Computed values

Compound, Symmetry, System, Method, Remark, Result, observed
SnC2Si13, P-42m, -, GGA-PBEsol, without LO-TO splitting, ω_max(Γ) 627 cm⁻¹, -
triclinic V2Mg2O7, P-1, -0.5% uniaxial strain parallel to [010], r2SCAN+rVV10, -, elastic strain energy 0.101 meV per atom; tension-positive uniaxial stress -0.564 GPa, -
rhombohedral MoRaF6, R-3m, -2% equibiaxial strain in (11-20), HSE, -, maximum local spin moment 1.719 μ_B, -
AlAgF6, R-3, "-3% uniaxial strain along [0001], other dimensions held", GGA-PBEsol, -, elastic strain energy 4.556 meV per atom; tension-positive uniaxial stress -2.934 GPa, -
C5H5Cl3Ti, P21/m, at 1 GPa, PET-OMat-S+D3(BJ) (machine-learned potential), -, average volume per atom 13.0 Å³/atom, "C5H5Cl3Ti (P21/m) at ambient pressure: volume = 14.71 Å³/atom (296 K, diffraction)"
orthorhombic AuPd6Fe2, Fmmm, antiferromagnetic order between adjacent (100) planes, GGA-PBEsol, -, mean density of states in a window of roughly ±0.4 eV centred on E_F 1.048 states/eV per atom; maximum local spin moment 3.201 μ_B; total energy with respect to the ferromagnetically initialised solution 98.28 meV per Fe atom, -
tetragonal Ni6SnCo, P4/mmm, -, rSCAN, -, mean density of states in a window of roughly ±0.4 eV centred on E_F 0.929 states/eV per atom; spin polarisation in the vicinity of the Fermi level -57.48 %; maximum local spin moment 2.109 μ_B, -
CoNi3S4, P-43m, -, PET-OMat-S (machine-learned potential), without LO-TO splitting, ω_max(Γ) 344 cm⁻¹, -
monoclinic ZnNaCsS2, C2/c, +1.5% uniaxial strain parallel to [100], HSE, -, average volume per atom 26.8 Å³/atom, -
CsScTe2, Ama2, -, GGA-PBEsol, doubtful, harmonic average of the effective mass of holes over crystal directions 1.423 mₑ, -
La4Sc3InO12, P-1, -, GGA-PBEsol, -, average electron effective mass 1.87 mₑ, -
tetragonal ZrK2F4Br2, I4/mmm, -, GGA-PBEsol, without LO-TO splitting, ω_max(Γ) 552 cm⁻¹, -